When diplatinum silicide (Pt2Si) (#139) (under biaxial strain of +3% in the (001) plane) is calculated with PET-MAD-S 1.6 (machine-learned potential) (remark: without LO-TO splitting), the highest zone-center phonon is 300 cm⁻¹.
When Ga3As2Sb (I-4m2) is calculated with PBEsol (remark: without LO-TO splitting), the highest zone-center phonon is 248 cm⁻¹.
When B1 zinc oxide is calculated with PET-OMAD-S (machine-learned potential) (remark: without LO-TO splitting), the highest zone-center phonon is 249 cm⁻¹. In experiments on ZnO (P63mc), the highest zone-centre phonon is 552 cm⁻¹ (the silent B1 mode, at 10 K, by inelastic neutron scattering, on a single crystal).
When rock-salt cesium chloride (#225) is calculated with LDA (remark: without LO-TO splitting), the highest zone-center phonon is 115 cm⁻¹. In the lab, CsCl (Pm-3m) shows a highest zone-centre phonon of 101 cm⁻¹ (film, far-infrared transmission).
When pyrite-type nickel diphosphide is calculated with PET-OMAD-S (machine-learned potential) (remark: without LO-TO splitting), the highest zone-center phonon is 470 cm⁻¹.
We ran SevenNet-0 (machine-learned potential) on NbZrN2 (#129) (remark: without LO-TO splitting) and found that its highest zone-center phonon is 468 cm⁻¹.
When cubic strontium fluoride is calculated with PBEsol (remark: without LO-TO splitting), the highest zone-center phonon is 283 cm⁻¹. In experiments on it, the highest zone-centre phonon is 383 cm⁻¹ (fluorite, 300 K).
We ran r2SCAN on Nb3MoN4 (#187) (remark: without LO-TO splitting) and found that its highest zone-center phonon is 662 cm⁻¹.
We ran PBEsol on L12 AuCu3 (Pm-3m) (remark: without LO-TO splitting) and found that its highest zone-center phonon is 227 cm⁻¹.
We ran PBEsol on ScGaAlN3 (#156) (remark: without LO-TO splitting) and found that its highest zone-center phonon is 701 cm⁻¹.
We ran LDA on LiAsCl6 (R-3) (remark: without LO-TO splitting) and found that its highest zone-center phonon is 332 cm⁻¹.
When CoAl (Pm-3m) (on the lattice of IrAl) is calculated with r2SCAN (remark: without LO-TO splitting), the highest zone-center phonon is 249 cm⁻¹.